According to PBE+U, tetragonal VAuBa₂O₆ (space group I4/mmm, #139) has a maximum local spin moment of 0.000 μB.
At the PET-MAD-S 1.6 (machine-learned potential) level, δ-tungsten mononitride (space group P6̄m2, #187) (+2% biaxial strain in the (0001) plane) shows an energy relative to the unstrained structure of 12.48 meV atom⁻¹ and a mean biaxial stress (tension positive) of 9.481 GPa.
According to PET-MAD-S 1.6+D3(BJ) (machine-learned potential), 3R-molybdenum(IV) sulfide (space group R3m, #160) has a mean atomic volume of 17.8 Å³/atom. When it is measured, the volume is 17.73 Å³/atom (diffraction).
According to GW (G₀W₀@PBEsol), orthorhombic SnSiO₄ (space group Cmmm, #65) (-3% biaxial strain in the (001) plane) has a theoretical band gap Eg of 4.77 eV.
According to GGA-PBEsol, B2 MnNi (space group Pm3̄m, #221) (at 15 GPa) has a total magnetic moment per atom of 2.12 μB/atom.
At the r2SCAN+rVV10 level, monoclinic silicon(IV) sulfide (space group P2₁/c, #14) shows a lowest optical phonon frequency at Γ (imaginary shown as negative) of 82.91 cm⁻¹.
According to GGA-PBEsol, cubic NbZrSnBaO₆ (space group F4̄3m, #216) has a formation energy per atom of -2.67 eV per atom.
According to PET-OMat-S (machine-learned potential), Nb2WO6 (space group P42/mnm) has an elastic modulus C44 of 21.30 GPa and a Poisson's ratio (Voigt–Reuss–Hill average) of 0.378.